We ran DFT (r2SCAN) on SrPbTi2O6 (P4/mmm) (-2.4% biaxial strain in the (001) plane) (remark: doubtful) and found that its electron effective mass m* is 0.65 m_e.
We ran PET-OMat-S (machine-learned potential) on In3Ga2AlSb6 (C2) and found that its GH is 21.55 GPa and its VRH-averaged elastic modulus E is 54.86 GPa.
When Ni₃Pb₂ (R3̄m) is calculated with DFT-PBEsol, the theoretical bandgap is 0.00 eV.
When Tl₂SnCl₆ (Fm3̄m) ((001)-plane biaxial strain: -1.2%) is calculated with DFT (LDA), the V/N is 23.9 Å³ per atom. When unstrained Tl2SnCl6 (Fm-3m) is measured, the volume is 27.53 Å³/atom (diffraction).
We ran DFT (LDA) on CrFeCoSi (F4̄3m) (at 20 GPa) and found that its density of states N(E) averaged over approximately EF ± 0.2 eV is 0.960 states/eV per atom, its average Fermi velocity is 1.636 10⁵ m/s, its degree of spin polarisation around EF is -44.86 % and its max. atomic spin moment ms is 1.480 μ_B.
When ordered Mg₀.₂₅Cd₀.₂₅Zn₀.₅Te (P3m1) is calculated with SevenNet-l3i5 (machine-learned potential), the lowest zone-center optical phonon frequency (negative if imaginary) is 27.20 1/cm.
When γ-H₂CdO₂ (uniaxial [100] strain of +2%) is calculated with DFT-PBEsol (remark: doubtful), the longest O–neighbour distance in the first coordination sphere is 1.016 Å.
We ran PBE+D3(BJ) on ordered GaTe₀.₂₅Se₀.₂₅S₀.₅ (P3m1) and found that its lowest zone-center optical phonon frequency (negative if imaginary) is 23.43 1/cm.
We ran DFT-PBE on TiAl (P6̄m2) ((112̄0)-plane biaxial strain: -0.8%) and found that its V/N is 16.6 Å³ per atom.
When beta-InSe (P6₃/mmc) is calculated with PBE+D3, the theoretical bandgap is 0.35 eV. In experiments on it, the band gap is 1.28 eV.
When marcasite FeS₂ (Pnnm) (+1.6% [001] uniaxial strain, lateral dimensions fixed) is calculated with DFT (r2SCAN), the mh* (harmonic average over directions) is 0.919 m_e, the E_strained − E_unstrained is 2.840 meV/atom and the uniaxial stress σ (positive in tension) is 4.761 GPa.
When Fe₆Co₅Ni (Cmmm) is calculated with DFT-PBE, the V/N is 11.5 Å³ per atom.
We ran MACE-MPA-0 (machine-learned potential) on SnGe₂N₄ (Pm) (uniaxial [100] strain of -2.25%) and found that its E_strained − E_unstrained is 2.181 meV/atom and its uniaxial stress σ (positive in tension) is -2.099 GPa.
We ran MACE-MPA-0 (machine-learned potential) on NaAgS (I4/mmm) and found that its C44 is 2.67 GPa and its ν_VRH is 0.382.
When Ba₂BiNbO₆ (P4/mmm) (at 4 GPa) is calculated with DFT (LDA), the density of states N(E) averaged over approximately EF ± 0.2 eV is 0.144 states/eV per atom.
When ordered Ge₀.₅Sn₀.₅PbC (P3m1) is calculated with revPBE, the density of states N(E) averaged over approximately EF ± 0.2 eV is 0.220 states/eV per atom.
When Sn3S2Se4 (R3) (at 0.5 GPa) is calculated with GLLB-SC, the theoretical smallest direct gap is 1.488 eV.
When Si₄C₃Ge (R3m) is calculated with rev-vdW-DF2, the V/N is 13.3 Å³ per atom.
When Hg₂O (Pn3̄m) is calculated with PET-MAD-S 1.6 (machine-learned potential), the V/N is 22.5 Å³ per atom.
We ran DFT-PBEsol on a two-dimensional structure of GeBi₂Te₄ and found that its theoretical bandgap is 0.93 eV.
We ran DFT (r2SCAN) on Cs₂TeBrF₆ (Fm3̄m) and found that its density of states N(E) averaged over approximately EF ± 0.2 eV is 0.405 states/eV per atom.
We ran SCAN on YO (F4̄3m) ((110)-plane biaxial strain: +1%) and found that its theoretical bandgap is 0.00 eV.
When MoCoSi (F4̄3m) is calculated with DFT-PBE, the density of states N(E) averaged over approximately EF ± 0.2 eV is 1.548 states/eV per atom, the average Fermi velocity is 1.774 10⁵ m/s, the max. atomic spin moment ms is 0.001 μ_B and the degree of spin polarisation around EF is 48.75 %.
We ran hybrid DFT (HSE06) on SrTiO3 (Pm-3m) (on the lattice of SrMnO3) and found that its theoretical smallest direct gap is 3.853 eV. As measured, unstrained SrTiO3 (cubic perovskite, Pm-3m) has a smallest direct gap of 3.75 eV (Γ-Γ).
When a two-dimensional structure of ordered InTe₀.₅Se₀.₅ (both in-plane lattice constants changed by +0.75%) is calculated with DFT (r2SCAN), the E_strained − E_unstrained is 0.867 meV/atom and the mean in-plane 2D stress (positive = tensile) is 0.480 N/m.
When PtCu₂Al₃ (Fmm2) (at 3 GPa) is calculated with DFT (r2SCAN), the V/N is 13.8 Å³ per atom.
When NiGaZn2 (P4/mmm) is calculated with PET-OMAD-S (machine-learned potential), the V/N is 13.6 Å³ per atom.
We ran MACE-MPA-0 (machine-learned potential) on Co2Pd3Si10 (I4/mmm) (+0.8% biaxial strain in the (001) plane) and found that its E_strained − E_unstrained is 0.573 meV/atom and its mean in-plane stress σ∥ (positive = tensile) is 0.777 GPa.
We ran DFT (r2SCAN) on ordered In₀.₇₅Al₀.₂₅N (Cm) ((001)-plane biaxial strain: +0.75%) and found that its V/N is 14.3 Å³ per atom.
When BaSb₂O₆ (P3̄1m) ((0001)-plane biaxial strain: +1.2%) is calculated with DFT-PBE, the theoretical smallest direct gap is 2.822 eV.
We ran SevenNet-l3i5 (machine-learned potential) on Hf₃Mo₃Sn₂ (R32) (+2.4% biaxial strain in (112̄0), no Poisson relaxation) and found that its E_strained − E_unstrained is 20.89 meV/atom and its mean in-plane stress σ∥ (positive = tensile) is 7.069 GPa.
We ran DFT (r2SCAN) on Fe3Co3Mg2C2 (P4mm) and found that its magnetic moment per atom is 0.92 μB per atom.